We ran DD-PBE0+SOC on Ga2Te5 [I4/m] (+2.4% shear strain between [001] and [110]) and found that its theoretical direct band gap is 1.392 eV. Experiment gives Ga2Te5 (I4/m) a smallest direct gap of 1.36 eV (film, optical absorption corrected for scattering). We ran DFT-HSE06 on Hf2TiSiO8 [I-4m2] (at 9 GPa) and found that its theoretical direct band gap is 5.675 eV. We ran SCAN0 on monoclinic TlNbOBr4 [#5] and found that its theoretical direct band gap is 3.073 eV. We ran B1WC on monoclinic BiSbSTeSe [#8] ((100)-plane biaxial strain: +2%, cell clamped out of plane) and found that its theoretical direct band gap is 0.774 eV.